DFT results

Crystal, Space group, Functional, Atomic volume [A^3/atom], observed
La2O3-type uranium sesquinitride, -, r²SCAN, 13.7, volume = 13.82 Å³/atom (diffraction)
K2Fe2MoO5, "C2, #5", r2SCAN+U, 12.5, -
CsBH4, F-43m, r²SCAN, 16.4, -
K4IrO5, "P-1, #2", r²SCAN, 16.2, -
SmPtSb, F-43m, GGA-PBE, 25.1, -
Pb2MnTe2I2, R-3m, r2SCAN+rVV10, 34.3, -
Li2CoRhS4, "C2/c, #15", r²SCAN, 15.0, -
NaMgSb, "P4/nmm, #129", GGA-PBE, 27.9, volume = 27.57 Å³/atom (diffraction)
Mn3CrO6, "Ia-3, #206", r2SCAN+U, 10.4, -
Lu2TeO6 (lutetium tellurate), "P21212, #18", HSE, 13.2, -
BeV4N5, "R3m, #160", r²SCAN, 8.3, -
Cu3Hg2S2Cl3, C2/m, r2SCAN+rVV10, 21.1, -
WCo2Ni, "Ama2, #40", r²SCAN, 11.5, -
CuFeCl4, Cmcm, r2SCAN+U+rVV10, 21.4, -
La3FeSb6, "C222, #21", r²SCAN, 29.6, -
Te6Br2Cl2, P-1, r2SCAN+rVV10, 31.6, -